First-principles data

## Bi2Cu5Sn4 (#164)
r²SCAN+rVV10 results
volume: 20 Å³/atom

## Al4PoSr2Te7 (#5)
r²SCAN+rVV10 results
volume: 33 Å³/atom

## Cl3Ga7H3P7 (#12)
r²SCAN+rVV10 results
volume: 20 Å³/atom

## Na2La2Hf5Be11 (R-3m)
r²SCAN+rVV10 results
volume: 18 Å³/atom

## angelellite (As2Fe4O11) (#2)
r2SCAN results
volume: 11 Å³/atom
measured: volume 11.08 Å³/atom (diffraction)

## GeNb6O16 (#15)
r2SCAN results
volume: 12 Å³/atom

## Na2Pt3P (R-3m)
r2SCAN results
volume: 16 Å³/atom

## CuIrZn6 (#123)
r2SCAN results
volume: 13 Å³/atom

## Y8(CN2)3N6 (P-31m)
HSE06 results
volume: 15 Å³/atom

## Ho2O2Te (#139)
r²SCAN+rVV10 results
volume: 18 Å³/atom

## O5PbTi2 (#59)
r²SCANh results
volume: 14 Å³/atom

## C6O11S (#4)
r²SCAN+rVV10 results
volume: 15 Å³/atom

## PbThO4 (P21/c)
HSE06+D3 results
volume: 14 Å³/atom

## Be8GaTe12Zn3 (#1)
r²SCANh results
volume: 25 Å³/atom

## Cr8O21 (#2)
r²SCAN+U results
volume: 14 Å³/atom

## Sc2Se3 (#70)
r²SCAN+rVV10 results
volume: 24 Å³/atom

## Li3Cu(C6H4O3N)4·4H2O (#1)
r²SCAN+D4 results
volume: 9 Å³/atom

## Ti5In2B8 (P-6m2)
r2SCAN results
volume: 11 Å³/atom

## Sn4Y5 (#62)
PBEsol results
volume: 27 Å³/atom

## Mn4N5V (#194)
r2SCAN results
volume: 9 Å³/atom